compound & space group & system & functional & remark & result & experiment \\
\hline
rhombohedral Zn$_{5}$STe$_{4}$ & R3m & ε$_{biax}$ = +2.4% in the (0001) plane, all other strains zero & DFT (PBEsol) & - & theoretical direct band gap 0.500 eV & - \\
CuAu-type InGaP$_{2}$ & - & - & DFT (PBE) & without LO-TO splitting & highest optical phonon frequency at Γ 326 cm^-1 & InGaP2 (alloy, F-43m): highest zone-centre phonon = 372 cm⁻¹ (infrared transmission) \\
hexagonal Na$_{3}$Sb & - & - & DFT (PBEsol) & without LO-TO splitting & highest optical phonon frequency at Γ 198 cm^-1 & - \\
hexagonal BN & P-6m2 & ε$_{biax}$ = -2.4% in the (0001) plane, all other strains zero & GFN1-xTB (tight binding) & - & theoretical band gap E$_{g}$ 4.16 eV & unstrained BN (P-6m2): optical gap = 6.04 eV (deep-UV cryogenic micro-photoluminescence of the exciton) \\
orthorhombic WNbO$_{4}$ & Pmmm & - & DFT (PBE) & - & atomic volume 11.6 Å3/atom & - \\
cubic NbP & Fm-3m & - & r2SCAN meta-GGA & doubtful: it includes the strain energy of another functional's geometry & relative energy vs. the I41md polymorph 410.2 meV per atom & - \\
tetragonal RuSnSr$_{2}$O$_{6}$ & I4/m, #87 & - & DFT (PBE) & - & enthalpy of formation -1.88 eV/atom & - \\
hexagonal SnMoN$_{2}$Br$_{2}$ & P-6m2 & - & DFT (PBE) & - & theoretical band gap E$_{g}$ 0.00 eV & - \\
monoclinic Ti$_{7}$NiSi$_{8}$ & Cm & - & DFT (PBE) & - & atomic volume 14.7 Å3/atom & - \\
hexagonal MnS & P6$_{3}$/mmc & external pressure of 2 GPa & DFT (PBE) & - & total magnetic moment per atom 1.05 μ_B/atom & - \\
cubic In$_{3}$GaSb$_{4}$ & P-43m & - & DFT-LDA & - & enthalpy of formation -0.11 eV/atom & - \\
hexagonal MnZn$_{3}$ & P6$_{3}$/mmc & uniaxial strain ε = +2% along [1-100] & DFT (PBEsol) & - & length of lattice vector a 5.425 Å; lattice constant c 4.249 Å; mass per unit volume 7.809 g/cm³; average nearest-neighbor distance 2.617 Å; d$_{min}$(Mn–first shell) 2.616 Å; maximum distance from Mn to its first-shell neighbors 2.725 Å & unstrained MnZn3 (ε', Ni3Sn type, P63/mmc): a = 2.75 Å (hcp subcell, metastable quenched phase) \\
TiZr5N6 & C2/m & - & DFT (PBE) & - & atomic volume 11.8 Å3/atom & - \\
Ni3Cu3Sn2 & Pmm2 & - & PET-OMat-S (machine-learned potential) & - & atomic volume 13.6 Å3/atom & - \\
tetragonal Ba$_{2}$FeNbO$_{6}$ & P4/mmm & - & DFT (PBEsol) & not the ground state & electronic density of states near the Fermi level (within about 0.2 eV) 0.258 states/eV per atom; spin polarization P close to the Fermi level -44.21 %; largest on-site spin moment 3.317 Bohr magnetons & - \\
trigonal K$_{3}$LiMn$_{2}$F$_{8}$ & P-3m1 & - & PBE+U & - & enthalpy of formation -2.93 eV/atom & - \\
monoclinic Pb$_{6}$SSe$_{3}$Te$_{2}$ & Pm & uniaxial strain ε = +3% along [001] & DFT (PBEsol) & - & length of lattice vector a 7.498 Å; lattice constant b 4.327 Å; lattice constant c 11.03 Å; mass per unit volume 8.201 g/cm³; average nearest-neighbor distance 3.047 Å; d$_{min}$(Se–first shell) 3.040 Å & - \\
HfVTi2O8 & Cmmm & +1.6% uniaxial strain along [100], other dimensions held & vdW-DF-C09 & - & total magnetic moment per atom 0.08 μ_B/atom & - \\
orthorhombic HfP$_{2}$S$_{6}$ & Fdd2 & under biaxial strain of +0.5% in the (001) plane & DFT (PBEsol) & - & theoretical direct band gap 2.320 eV & - \\
hexagonal InGaS$_{2}$ & P-6m2 & - & PBE+D3(BJ) & - & elastic stiffness constant C$_{13}$ 11.36 GPa; elastic stiffness constant C$_{33}$ 39.11 GPa; elastic stiffness constant C$_{44}$ 8.99 GPa; Poisson's ratio (Voigt–Reuss–Hill average) 0.265 & - \\
rhombohedral GaTlSe$_{2}$ & R-3m & - & DFT (PBEsol) & - & atomic volume 23.6 Å3/atom & GaTlSe2 (I4/mcm): volume = 26.01 Å³/atom (diffraction) \\
orthorhombic Fe$_{2}$Ni & Cmme & - & DFT-LDA & - & total magnetic moment per atom 1.60 μ_B/atom & - \\
trigonal In$_{2}$SeS & P-3m1 & P3m1 ordering, 0% unlike pairs & PBE+D3(BJ) & - & atomic volume 27.9 Å3/atom & - \\
PdRu2Si3 & P4mm & - & SevenNet-l3i5 (machine-learned potential) & - & atomic volume 13.8 Å3/atom & - \\